Computed values

hybrid DFT (HSE06) predicts that half-Heusler ZrIrSb has a calculated smallest direct gap of 2.53 eV and a calculated Eg^SOC of 1.91 eV. In experiments on ZrIrSb (F-43m), the smallest direct gap is 1.9 eV (powder, diffuse reflectance) and the optical gap is 1.9 eV (diffuse reflectance).
hybrid DFT (HSE06) gives Na9Ag3BiNb3O16 [R3m] a calculated smallest direct gap of 1.33 eV.
hybrid DFT (HSE06) predicts that K3Ba(CN2)(OCN)3 [P1] has a calculated smallest direct gap of 4.07 eV and a calculated Eg^SOC of 4.07 eV.
r²SCAN+rVV10 gives CsAg2VSeS3 [P1] a calculated smallest direct gap of 0.43 eV.
hybrid DFT (HSE06) gives Be2SbI [I-42d] a calculated smallest direct gap of 2.52 eV.
hybrid DFT (HSE06) gives GeTa2O6 [Cc] a calculated smallest direct gap of 3.35 eV and a calculated Eg^SOC of 3.28 eV.
hybrid DFT (HSE06) gives ZnSnAs₂ [P4̄m2] a calculated smallest direct gap of 0.53 eV. In experiments on ZnSnAs2 (I-42d), the band gap is 0.7 eV.
hybrid DFT (HSE06) predicts that SnSe [R3m] has a calculated smallest direct gap of 0.19 eV and a calculated Eg^SOC of 0.00 eV. When SnSe (Pnma) is measured, the smallest direct gap is 1.3 eV (bulk) and the band gap is 0.9 eV (approximate).
hybrid DFT (HSE06) predicts that MgNb4O10 [P1] has a calculated smallest direct gap of 1.32 eV and a calculated Eg^SOC of 1.25 eV.
hybrid DFT (HSE06) gives Sr₂BN₂F [Pnma] a calculated smallest direct gap of 3.64 eV.
hybrid DFT (HSE06) predicts that Cu₂SiS₃ [Cmc2₁] has a calculated smallest direct gap of 2.64 eV. In the lab, Cu2SiS3 (Cc) shows a band gap of 2.56 eV (powder).
hybrid DFT (HSE06) gives Be₂PoTe [I4̄2d] a calculated smallest direct gap of 2.39 eV.
hybrid DFT (HSE06) predicts that FeAl6Ge4S12 [I-43m] has a calculated smallest direct gap of 1.80 eV and a calculated Eg^SOC of 1.68 eV.
hybrid DFT (HSE06) predicts that Ca₃(BO₃)P [P6₃/mmc] has a calculated smallest direct gap of 3.30 eV.
DFT (PBEsol) gives CaB₂O₄(I) a calculated smallest direct gap of 5.43 eV.
hybrid DFT (HSE06) gives LaYAl₂O₆ [Pmn2₁] a calculated smallest direct gap of 6.25 eV and a calculated Eg^SOC of 6.23 eV.
hybrid DFT (HSE06) predicts that LiCuAlBS4 [Pc] has a calculated smallest direct gap of 3.76 eV.
hybrid DFT (HSE06) gives TiSi₆(BH₄)₄F₂₄ [C2] a calculated smallest direct gap of 4.89 eV.
hybrid DFT (HSE06) gives Si₄O₇Te [P6̄2c] a calculated smallest direct gap of 3.73 eV.
hybrid DFT (HSE06) gives CaLa₄Si₃O₁₃ [P3̄] a calculated smallest direct gap of 6.43 eV.
hybrid DFT (HSE06) predicts that Li₆MgTe₄ [R3̄m] has a calculated smallest direct gap of 3.39 eV.
r²SCANh predicts that Rb₂BeH₄ [Pnma] has a calculated smallest direct gap of 5.86 eV, a calculated Eg^SOC of 5.82 eV and a theoretical density of 2.64 g/cm3.
HSEsol gives NbRuBi [F4̄3m] a calculated smallest direct gap of 2.24 eV, a calculated Eg^SOC of 0.99 eV, a theoretical density of 11.29 g/cm3 and an energy relative to the most stable decomposition products of -1 meV/atom.
hybrid DFT (HSE06) predicts that ordered Ba₁.₅Sr₀.₅In₂O₅ [P4₂/mmc] has a calculated smallest direct gap of 1.54 eV.